DFT results

crystal	symmetry	system	method	remark	result	lab value
ordered PtGe₀.₅Si₀.₅	P2₁/m, no. 11	-0.5% isotropic strain within the (001) plane	CHGNet 0.3.0 (machine-learned potential)	doubtful: it relaxed to a cell whose proportions differ from the given one's by over 8%	energy difference ΔE with respect to the unstrained lattice 0.409 meV per atom; half-trace of the in-plane stress tensor (compression negative) -0.591 GPa	-
ordered InTe₀.₅S₀.₅	Ama2, no. 40	-	LDA	-	ρ_calc 6.051 g/cm³; average nearest-neighbor distance 2.752 Å; unit cell dimension a 6.707 Å; unit-cell edge length b 11.36 Å; lattice parameter c 11.21 Å	-
Al₂Se₃	P3̄m1, no. 164	-	HSE06@PBE	-	theoretical E_gap 1.03 eV	Al2Se3 (defect wurtzite, P63mc): band gap 3.1 eV (300 K)
SnGeSe2	Pmn21	-	rev-vdW-DF2	-	unit cell dimension a 4.031 Å; unit-cell edge length b 11.28 Å; lattice parameter c 4.457 Å; ρ_calc 5.723 g/cm³; average nearest-neighbor distance 2.688 Å	-
Li9Ge4	P63/mmc	-	PBE	-	unit cell dimension a 4.475 Å; lattice parameter c 23.80 Å; ρ_calc 2.840 g/cm³; average nearest-neighbor distance 2.604 Å; shortest Ge–X distance (X in the first shell) 2.415 Å; d_max from Ge to its first coordination shell 3.169 Å	Li9Ge4 (Cmcm): density 2.71 g/cm³ (single crystal, X-ray density, X-ray diffraction)
Sc₂CO	P3m1, no. 156	using the Ga₂CO cell parameters	SevenNet-0 (machine-learned potential)	-	lowest zone-centre optic mode frequency (negative when imaginary) 74.80 1/cm	-
monoclinic Bi₂O₃	-	-	r2SCAN	-	ΔHf -1.32 eV/atom	formation enthalpy -138 kcal/mol (298 K)
MgCdZn2O4	P3m1	+2% biaxial strain in the (11-20) plane	PBEsol	-	effective mass of electrons 0.15 mₑ	-
Sn2Ge3Se5	C2/m	-2% biaxial strain in the (001) plane	PBEsol	-	unit cell dimension a 13.19 Å; unit-cell edge length b 3.953 Å; lattice parameter c 10.04 Å; ρ_calc 6.208 g/cm³; average nearest-neighbor distance 2.779 Å; shortest Sn–X distance (X in the first shell) 2.865 Å	-
β-quartz GeO₂	P6₂22, no. 180	-	PBE	-	effective mass of electrons 0.38 mₑ	-
HfTa	Cmmm, no. 65	using the TiTa cell parameters	PBEsol	-	shear sound speed (polycrystalline) 1.778 km s⁻¹; Debye characteristic temperature from elastic data 232.5 K	unstrained HfTa (alloy, Im-3m): Debye temperature 151.6 K (calorimetric, low-temperature specific heat)
HfZr₂N₃	P3̄m1, no. 164	-	r2SCAN	-	volume per atom 11.9 Å³/atom	-
ordered AlP₀.₂₅Sb₀.₂₅As₀.₅	I4̄, no. 82	+2.4% isotropic strain within the (110) plane	PBEsol	doubtful	effective mass of electrons 0.18 mₑ	-
B1 LiCl	-	-	PBE	-	volume per atom 17.1 Å³/atom	volume 17.00 Å³/atom (diffraction)
LiAuGa₂	Fm3̄m, no. 225	-	LDA	-	average DOS within approximately ±0.2 eV of the Fermi level 0.256 states/eV per atom; mean Fermi velocity ⟨vF⟩ 10.56 10⁵ m/s; shear modulus (VRH average) 14.30 GPa; E_Hill 40.65 GPa; C11 87.83 GPa; C12 85.33 GPa	-
WPt₂Te₆	C2/m, no. 12	-	PBEsol	-	ρ_calc 9.884 g/cm³; average nearest-neighbor distance 2.687 Å; unit cell dimension a 21.11 Å; unit-cell edge length b 3.850 Å; lattice parameter c 5.539 Å; conventional-cell β 91.34 degrees	-
WSiC₂	Cm, no. 8	-	SevenNet-0 (machine-learned potential)	-	volume per atom 11.5 Å³/atom	-
CdFe₂O₄	I4₁/amd, no. 141	-	MACE-MPA-0 (machine-learned potential)	doubtful	lowest zone-centre optic mode frequency (negative when imaginary) 115.6 1/cm	-
InGaSb2	P3m1	-1% biaxial strain in the (0001) plane	LDA	-	energy difference ΔE with respect to the unstrained lattice 2.052 meV per atom; half-trace of the in-plane stress tensor (compression negative) -1.099 GPa	-
MnCoPtNi₅	Immm, no. 71	-	PBEsol	-	ρ_calc 11.04 g/cm³; average nearest-neighbor distance 2.471 Å; unit cell dimension a 7.097 Å; unit-cell edge length b 7.145 Å; lattice parameter c 7.148 Å; average distance from the Co site to its 12 nearest neighbors 2.509 Å	-
ordered In₀.₅Ga₀.₅P₀.₅As₀.₅	R3m, no. 160	+2.4% isotropic strain within the (0001) plane	PBE+D3(BJ)	-	lowest zone-centre optic mode frequency (negative when imaginary) 54.56 1/cm	-
tetragonal MoSi₂	-	-0.75% isotropic strain within the (110) plane	PBEsol+SOC	-	average DOS within approximately ±0.2 eV of the Fermi level 0.086 states/eV per atom	-
ordered W₀.₅Mo₀.₅SSe	-	sheet, biaxial strain ε∥ = +1.6%	GFN1-xTB (tight binding)	-	theoretical E_gap 1.42 eV	-
YScBN3	Imm2	-	PBEsol	without LO-TO splitting	top zone-centre optical mode 676 1/cm	-